Calculated properties

compound, symmetry, case, experimental value, theory, remark, result
GaGd₄S₉Sb, Aea2, -, "volume = 22.16 Å³/atom (293 K, diffraction)", revPBE, -, volume 23 Å³/atom
rocksalt SSr, -, -, "refractive index = 2.107 (B1, at 589 nm)", GGA-PBEsol, "of the electrons alone, at long wavelengths", refractive index 2.20; birefringence 0.000
antifluorite GeMg₂, Fm3̄m, -, C44 = 46.5 GPa, rev-vdW-DF2, -, elastic constant C33 111 GPa; elastic constant C44 43.4 GPa; elastic constant C66 43.4 GPa
tetragonal KN₃, I4/mcm, -, formation enthalpy = 1.381 kJ/mol (thermochemical measurement), GGA-PBEsol, -, formation energy -0.2 eV/atom
FeTe2O5Br, P21/c, -, "ordered moment = 4.02 μB (single crystal, for Fe, amplitude of incommensurate modulated moment, combined 1.8 K and 5 K data, neutron diffraction)", r2SCAN0, -, spin moment of Fe 4.05 μB
BaNaO₉P₃, P2₁2₁2₁, -, "a = 5.785, b = 11.055, c = 12.278 Å (diffraction, on the paper's own axes)", vdW-DF3-opt2, -, lattice constant a 5.734 Å; lattice constant b 11.060 Å; lattice constant c 12.283 Å
Fe3Al2Si3O12, Ia-3d, -, -, HSE06+D3, D3 may have made this false, calculated least direct gap 3.86 eV
ErVO4, I41/amd, -, "bulk modulus = 134 GPa (single crystal, single-crystal XRD in helium)", revTPSS, -, bulk modulus 139 GPa
C15 Fe₂Zr, Fd3̄m, -, "shear modulus = 75.6 GPa (longitudinal and transverse sound velocities), Young's modulus = 186 GPa (polycrystal, sound velocities), Poisson's ratio = 0.26 (polycrystal, derived from the sound-velocity E and G of Okada et al.)", HSE, -, isotropic shear modulus 69.5 GPa; isotropic Young's modulus 176 GPa; isotropic Poisson's ratio 0.262; elastic constant C11 216 GPa; elastic constant C12 76.6 GPa; elastic constant C13 76.6 GPa
C15 HfZn₂, Fd3̄m, -, volume = 16.34 Å³/atom (diffraction), optB86b-vdW, -, volume 16 Å³/atom
Li₂Mo₂O₁₁Se₂, Pmn2₁, -, -, rev-vdW-DF2, -, formation energy -1.7 eV/atom
haydeeite (Cl₂Cu₃H₆MgO₆), -, -, -, r²SCAN, -, formation energy -1.2 eV/atom
Ba5(BO3)3F, Pnma, on the r2SCAN structure, "optical gap = 5.3 eV (orthorhombic, Sr5(BO3)3F type, single crystal, 300 K, optical absorption)", r2SCANh, -, calculated least direct gap 5.45 eV
tetragonal CeC2, I4/mmm, -, volume = 16.21 Å³/atom (diffraction), BLYP, -, volume 16 Å³/atom
InKO₆Te₂, Pnma, -, -, B3LYP, -, calculated least direct gap 4.72 eV
Cs₂PdSe₈, I4₁/acd, based on the r²SCAN-rVV10 crystal structure, -, G₀W₀@r2SCAN, -, calculated least direct gap 2.20 eV
B2 AlCo, Pm3̄m, -, bulk modulus = 162 GPa (CsCl type), revPBE, -, bulk modulus 173 GPa
Cu3SbSe4, I-42m, -, a = 5.654 Å, PBE0, -, lattice constant a 5.685 Å; lattice constant c 11.335 Å
Dy₂S₃, Pnma, -, volume = 21.38 Å³/atom (diffraction), revPBE, -, volume 22 Å³/atom
Cs₂F₆KMn, Fm3̄m, -, -, rev-vdW-DF2, -, volume 18 Å³/atom
cyclohexasulfur (S), -, -, "a = 10.818, c = 4.28 Å (rhombohedral, S6 rings, 298 K, X-ray diffraction)", SCAN, -, lattice constant a 10.825 Å; lattice constant c 4.337 Å
Ba₂GaTe₅Y, Cmc2₁, based on the r²SCAN-rVV10 crystal structure, "band gap = 1.08 eV (powder, diffuse reflectance)", HSE, -, calculated band gap 1.1 eV
MnWO4, P2/c, -, "refractive index = 2.22 (huebnerite, at 589 nm), size of the birefringence = 0.13 (hübnerite, single crystal, at 589 nm)", PBEsol+U, "of the electrons alone, at long wavelengths, on the crystal relaxed again in that, with a U of 3.9 eV on Mn and 6.2 eV on W", refractive index 2.29; birefringence 0.167
wadeite-type K₂O₉Si₄, -, -, volume = 12.00 Å³/atom (diffraction), revPBE, -, volume 13 Å³/atom
orthorhombic PdSe2, Pbca, -, volume = 21.20 Å³/atom (diffraction), BLYP, it relaxed far from the starting structure, volume 51 Å³/atom
inyoite (CaB₃O₃(OH)₅·4H₂O), -, -, -, rev-vdW-DF2, it relaxed far from the starting structure, bulk modulus 34 GPa
Er-211 (BaCuEr₂O₅), -, -, -, r²SCAN, 4f moments left out, spin moment of Cu 0.63 μB
Au₂Ge₂La, I4/mmm, -, -, DFT-LDA, -, volume 20 Å³/atom
Cs₂HgS₈Sn₃, P2₁2₁2₁, -, "volume = 30.25 Å³/atom (293 K, diffraction)", HSEsol, -, volume 31 Å³/atom
KAl3(SO4)2(OH)6, R-3m, -, -, MS2, -, longitudinal speed of sound 6.75 km/s; transverse speed of sound 4.24 km/s; Debye temperature 641 K
α-BLi₃O₃, -, -, "static permittivity = 5 (ceramic, microwave frequency)", r²SCAN, -, static dielectric constant 7
Bi4Ge3O12, I-43d, -, "static permittivity = 16 (cubic, single crystal, clamped)", revPBE+D3, -, static dielectric constant 17